{"compound": "2H-SiC", "space_group": "P6₃mc, hexagonal", "system": "pressure: 3 GPa", "method": "DFT-PBEsol", "lattice constant a [Å]": 3.068, "lattice constant c [Å]": 5.035, "density [g/cm³]": 3.245, "mean distance to the nearest neighbour [Å]": 1.879, "shortest distance from Si to its first shell of neighbours [Å]": 1.879, "longest distance from Si to its first shell of neighbours [Å]": 1.892, "measured": "SiC (2H wurtzite, P63mc) at ambient pressure: density = 3.2 g/cm³ (single crystal, X-ray density, X-ray diffraction); SiC (α, hexagonal, P63mc) at ambient pressure: a = 3.082, c = 5.039 Å"}
{"compound": "IrCuGa₂", "space_group": "P4/mmm, tetragonal", "method": "DFT (r2SCAN)", "density of states within about 0.2 eV of the Fermi level [states/eV per atom]": 0.352, "mean Fermi velocity [10⁵ m/s]": 4.863, "Drude plasma energy (mean over directions) [eV]": 4.806, "Drude plasma energy (in the basal plane) [eV]": 4.373, "Drude plasma energy (along c) [eV]": 5.571, "resistivity times mean free path, ρλ (mean over directions) [10⁻¹⁶ Ω m²]": 14.53}
{"compound": "sphalerite-type CdTe", "system": "pressure: 1 GPa", "method": "PW91", "calculated smallest direct gap [eV]": 0.772, "measured": "CdTe (F-43m) at ambient pressure: band gap = 1.44 eV"}
{"compound": "rock-salt CaTe", "space_group": "Fm-3m", "method": "DFT (LDA)", "shear modulus (Hill average) [GPa]": 27.98, "Young's modulus (Hill average) [GPa]": 69.45, "elastic constant C11 [GPa]": 105.8, "elastic constant C12 [GPa]": 14.19, "elastic constant C44 [GPa]": 19.88}
{"compound": "ordered Ga₀.₂₅Al₀.₇₅As", "space_group": "P-43m, cubic", "method": "DFT-PBEsol", "remark": "without LO-TO splitting", "highest zone-center phonon frequency [cm⁻¹]": 372}
{"compound": "TiTaW₂", "space_group": "P4mm, tetragonal", "method": "DFT-PBEsol", "bulk modulus [GPa]": 220}
{"compound": "Cu₂O", "space_group": "Pn-3m, cubic", "system": "pressure: 5 GPa", "method": "MACE-MPA-0 (machine-learned potential)", "volume [Å³ per atom]": 13, "measured": "Cu2O (Pn-3m) at ambient pressure: volume = 12.97 Å³/atom (diffraction)"}
{"compound": "zinc-blende BP", "space_group": "F-43m", "system": "-1.2% uniaxial strain along [111]", "method": "PET-OMat-S (machine-learned potential)", "energy relative to the unstrained cell [meV/atom]": 2.099, "uniaxial stress, positive in tension [GPa]": -4.671}
{"compound": "HfTi2CN2", "space_group": "P-3m1", "method": "PET-OMat-S (machine-learned potential)", "volume [Å³ per atom]": 11}
{"compound": "Ga₂AlN₃", "space_group": "P3m1, trigonal", "method": "TPSS", "mean electron effective mass [electron masses]": 0.19}
{"compound": "AuCu3-type YIn₃", "system": "pressure: 8 GPa", "method": "DFT-PBEsol", "lattice constant a [Å]": 4.417, "density [g/cm³]": 8.352, "mean distance to the nearest neighbour [Å]": 3.123, "shortest distance from In to its first shell of neighbours [Å]": 3.123, "longest distance from In to its first shell of neighbours [Å]": 3.123, "change in volume [%]": -9.460, "measured": "YIn3 (Pm-3m) at ambient pressure: a = 4.593 Å"}
{"compound": "NiSe", "space_group": "P6₃/mmc, hexagonal", "system": "in the unit cell of NiS", "method": "DFT-PBEsol", "calculated band gap [eV]": 0.0}
{"compound": "CaAuAs", "space_group": "F-43m, cubic", "method": "hybrid DFT (HSE06)", "calculated band gap [eV]": 0.0}
{"compound": "YZn5", "space_group": "P6/mmm", "method": "PET-OMAD-S (machine-learned potential)", "volume [Å³ per atom]": 16, "measured": "volume = 17.00 Å³/atom (diffraction)"}
{"compound": "InAlN2", "space_group": "R3m", "method": "DFT-PBE", "mean electron effective mass [electron masses]": 0.13}
{"compound": "chalcopyrite AgAlS2", "space_group": "I-42d", "method": "DFT-PBEsol", "shear modulus (Hill average) [GPa]": 21.16, "Young's modulus (Hill average) [GPa]": 57.99, "elastic constant C11 [GPa]": 95.50, "elastic constant C12 [GPa]": 66.19, "elastic constant C13 [GPa]": 65.10}
{"compound": "hexagonal ReB₂", "method": "DFT-PBEsol", "resistivity from phonons at 300 K (in the basal plane) [μΩ cm]": 12.09, "resistivity from phonons at 300 K (along c) [μΩ cm]": 2.832, "electron-phonon coupling constant λ": 0.219, "electrons' mean free path at 300 K [nm]": 18.16}
{"compound": "beta-cristobalite SiO₂", "space_group": "I-42d, tetragonal", "system": "(001) in-plane biaxial strain of -1%", "method": "DFT-PBEsol", "remark": "doubtful", "mean lattice thermal conductivity at 300 K [W/(m K)]": 12.02, "lattice thermal conductivity across the c axis at 300 K [W/(m K)]": 12.43, "lattice thermal conductivity along the c axis at 300 K [W/(m K)]": 11.20, "mean lattice thermal conductivity at 300 K with a single isotope of each element [W/(m K)]": 12.04, "measured": "unstrained SiO2 (amorphous, fused quartz glass): thermal conductivity = 1.4 W/(m K); unstrained SiO2 (quartz, P3121): thermal conductivity = 6.23 W/(m K) (single crystal, in the basal plane, 300 K); unstrained SiO2 (α-quartz, P3121): thermal conductivity = 12 W/(m K) (along c, 273 K)"}
{"compound": "ordered Ga₀.₅Al₀.₅N", "space_group": "P3m1, trigonal", "system": "+2% biaxial strain in (11-20), no Poisson relaxation", "method": "DFT (r2SCAN)", "hole mass (harmonic mean over directions) [m_e]": 0.587, "energy relative to the unstrained cell [meV/atom]": 12.59, "mean in-plane stress, positive in tension [GPa]": 9.190}
{"compound": "L12 PtCu₃", "method": "EAM (force field)", "volume [Å³ per atom]": 12}
{"compound": "211 MAX phase Nb₂AlC", "system": "-4.5% biaxial strain in (10-10), no Poisson relaxation", "method": "DFT-PBEsol", "mean distance to the nearest neighbour [Å]": 2.267, "shortest distance from Nb to its first shell of neighbours [Å]": 2.119, "longest distance from Nb to its first shell of neighbours [Å]": 2.147}
{"compound": "Mo", "space_group": "Im-3m, cubic", "system": "+1.6% biaxial strain in (001), no Poisson relaxation", "method": "DFT (LDA)", "resistivity times mean free path, ρλ (in the basal plane) [10⁻¹⁶ Ω m²]": 6.128, "resistivity times mean free path, ρλ (along c) [10⁻¹⁶ Ω m²]": 5.937}
{"compound": "B1 SrS", "system": "(001) in-plane biaxial strain of -1.5%", "method": "DFT-PBEsol", "density [g/cm³]": 3.837, "mean distance to the nearest neighbour [Å]": 2.939, "shortest distance from Sr to its first shell of neighbours [Å]": 2.939, "longest distance from Sr to its first shell of neighbours [Å]": 2.998, "strain normal to the (001) plane [%]": 0.462, "measured": "unstrained SrS (NaCl type, Fm-3m): density = 3.7 g/cm³"}
{"compound": "tetragonal GeO₂", "method": "rigid-ion Morse (force field)", "lowest optical phonon at the zone centre (negative if imaginary) [cm⁻¹]": 217.8}